PBr3Cl14 [R3] was studied in r2SCAN+D3, where its computed minimum direct band gap equals 2.54 eV.

beta-Na2ThF6 was studied in PBE0, where its computed minimum direct band gap equals 9.89 eV, its calculated density equals 5.41 g/cc and its E_compound − E_competing phases equals -25 meV atom⁻¹.

Within HSE06, KSnBr5 [R32] is found to have a computed minimum direct band gap of 3.09 eV.

Within r2SCAN0, cotunnite-type BaBrCl is found to have a computed minimum direct band gap of 6.66 eV, a calculated density of 4.45 g/cc and an E_compound − E_competing phases of -18 meV atom⁻¹. As measured, BaBrCl (Pnma) has a density of 4.5 g/cm³ (Eu-doped).

LuY2O4I [Cmc2_1] was studied in HSE06, where its computed minimum direct band gap equals 5.58 eV, its calculated density equals 6.47 g/cc and its E_compound − E_competing phases equals 35 meV atom⁻¹.

Within HSE06, LiSrAlF6 [P-31c] is found to have a computed minimum direct band gap of 9.72 eV, a calculated density of 3.38 g/cc and an E_compound − E_competing phases of -18 meV atom⁻¹. Measurements on LiSrAlF6 (P-31c) find an optical gap of 10.4 eV (optical absorption edge) and a density of 3.45 g/cm³ (trigonal, 300 K).

Within HSE06, LiCdSb [F-43m] is found to have a computed minimum direct band gap of 1.05 eV.

Within r²SCAN, Fe4GeN5 [I-4] is found to have a computed minimum direct band gap of 0.10 eV.

Li2Fe(SO4)2 [C2] was studied in r²SCAN, where its computed minimum direct band gap equals 1.14 eV.

Within HSE06, SrO [P3m1] is found to have a computed minimum direct band gap of 0.43 eV. Experiment gives SrO (NaCl type, Fm-3m) a smallest direct gap of 5.79 eV (single crystal, 2 K, direct gap at X point).

Within HSE06, Na2Sr2NCl3 [R-3m] is found to have a computed minimum direct band gap of 3.01 eV.

Within HSE06, Ca2H(BH4)3 [P1] is found to have a computed minimum direct band gap of 3.94 eV.

Within HSEsol, BaSrI4 [I41/amd] is found to have a computed minimum direct band gap of 3.99 eV, a computed band-gap energy (incl. SOC) of 3.94 eV, a calculated density of 4.66 g/cc and an E_compound − E_competing phases of 28 meV atom⁻¹.

(CO2)(Cl2) [C2/m] was studied in r2SCAN+D4, where its computed minimum direct band gap equals 3.31 eV.

Within HSE06, BeCO3 [P3_121] is found to have a computed minimum direct band gap of 8.17 eV.

ordered Cs0.5K1.5O [R-3m] was studied in HSE06, where its computed minimum direct band gap equals 2.60 eV, its calculated density equals 2.98 g/cc and its E_compound − E_competing phases equals 28 meV atom⁻¹.

CrTiNbO6 [P4_2nm] was studied in r2SCAN+U, where its computed minimum direct band gap equals 1.82 eV.

LiCu3Br3Cl [R3m] was studied in HSE06, where its computed minimum direct band gap equals 2.88 eV.

Within PBEsol, NbV2Al [Fm-3m] is found to have a computed minimum direct band gap of 0.09 eV.

Within HSE06, LiBa2InS4 [I-4] is found to have a computed minimum direct band gap of 3.31 eV. Experimentally, LiBa2InS4 (P21/c) has a band gap of 3.05 eV (diffuse reflectance).

alpha-PbO2-type GeO2 was studied in r²SCAN, where its computed minimum direct band gap equals 2.81 eV. Measurements on GeO2 (rutile, P42/mnm) find a band gap of 4.6 eV.

Cd2SiTe4 [I-4] was studied in HSE06, where its computed minimum direct band gap equals 1.84 eV.

Rb2Hg3Te4 [Ibam] was studied in HSE06, where its computed minimum direct band gap equals 1.97 eV.

TlNO2 [P3_121] was studied in HSE06, where its computed minimum direct band gap equals 3.29 eV, its calculated density equals 5.90 g/cc and its E_compound − E_competing phases equals 120 meV atom⁻¹. Experiment gives TlNO2 (Pm-3m) a density of 5.7 g/cm³ (298 K).

Within r²SCAN, K2FeAu(CN)4 [P2/m] is found to have a computed minimum direct band gap of 1.45 eV.

Within r2SCAN0, CsCl-type CsBr [Pm-3m] is found to have a computed minimum direct band gap of 6.77 eV, a calculated density of 4.41 g/cc and an E_compound − E_competing phases of -308 meV atom⁻¹. Experiment gives it a band gap of 7.3 eV and a density of 4.49 g/cm³.

Within HSE06, NaLiS [P4/nmm] is found to have a computed minimum direct band gap of 4.21 eV.

Within HSE06, chalcopyrite GaAs0.5P0.5 is found to have a computed minimum direct band gap of 2.00 eV, a calculated density of 4.72 g/cc and an E_compound − E_competing phases of 5 meV atom⁻¹. When GaAs0.5P0.5 (alloy, F-43m) is measured, the smallest direct gap is 2.04 eV (polycrystal, 1e+17 carriers per cm³, 300 K, electroreflectance).

Within HSE06, BiMgS2Br [C2/m] is found to have a computed minimum direct band gap of 3.14 eV.

Within r²SCAN, L21 Fe2TiSn (no spin) is found to have a computed minimum direct band gap of 0.42 eV.

ZnIn3AsS4 [P1] was studied in HSE06, where its computed minimum direct band gap equals 2.14 eV.

Ba3TaVO8 [P-3] was studied in HSE06, where its computed minimum direct band gap equals 4.64 eV.